First-principles data

HSE06+D3 run on F3NS (Pnma), external pressure of 2 GPa (remark: doubtful: two programs disagree under rev-vdW-DF2) finished: lattice parameter along the a axis = 6.909 Å, unit-cell edge length b = 5.862 Å, c = 6.597 Å, volumetric change = -12.62 %
r2SCAN meta-GGA run on As2BaMnO2SrZn2 (I4mm), ε_biax = +0.5% in the (001) plane finished: lattice parameter along the a axis = 4.201 Å, c = 19.04 Å, density = 5.856 g/cm^3, average distance from each atom to its closest neighbor = 2.441 Å, minimum first-shell distance around Sr = 2.625 Å, maximum first-shell bond length around strontium = 2.625 Å
r2SCAN meta-GGA run on Ga7N5P2 (I-4m2), under uniaxial strain of +1% in the [001] direction finished: lattice parameter along the a axis = 3.385 Å, c = 33.37 Å, density = 5.387 g/cm^3, average distance from each atom to its closest neighbor = 2.038 Å, minimum first-shell distance around P = 2.265 Å, maximum first-shell bond length around phosphorus = 2.265 Å
r2SCAN+D3(BJ) run on P (Pm-3m), external pressure of 5 GPa finished: lattice parameter along the a axis = 2.387 Å, density = 3.782 g/cm^3, average distance from each atom to its closest neighbor = 2.387 Å, minimum first-shell distance around P = 2.387 Å, maximum first-shell bond length around phosphorus = 2.387 Å, volumetric change = -3.624 % [experiment: P (cubic P4, I-43m) at ambient pressure: density 1820 kg/m³ (298 K)]
r2SCAN meta-GGA run on δ-HfN, under uniaxial strain of -1.2% in the [111] direction finished: lattice parameter along the a axis = 4.518 Å, density = 13.86 g/cm^3, average distance from each atom to its closest neighbor = 2.259 Å, minimum first-shell distance around Hf = 2.259 Å, maximum first-shell bond length around hafnium = 2.259 Å, mean ε_trans = 0.362 % [experiment: unstrained HfN (Fm-3m): a = 4.525 Å; unstrained HfN (cubic, Fm-3m): density 13.8 g/cm³ (298 K)]
r2SCAN meta-GGA run on NiWSb2 (P63/mmc) finished: lattice parameter along the a axis = 3.787 Å, c = 12.07 Å, density = 10.77 g/cm^3, average distance from each atom to its closest neighbor = 2.614 Å
HSE06 hybrid DFT run on alpha-PbO2-type GeO2, ε_biax = -1% in the (010) plane finished: lattice parameter along the a axis = 4.264 Å, unit-cell edge length b = 5.359 Å, c = 4.713 Å, density = 6.452 g/cm^3, average distance from each atom to its closest neighbor = 1.855 Å, minimum first-shell distance around Ge = 1.855 Å [experiment: unstrained GeO2 (amorphous): density 3.62 g/cm³]
r2SCAN+D3(BJ) run on Hf3S2Te4 (P3m1) finished: lattice parameter along the a axis = 3.843 Å, c = 19.53 Å, density = 7.380 g/cm^3, average distance from each atom to its closest neighbor = 2.726 Å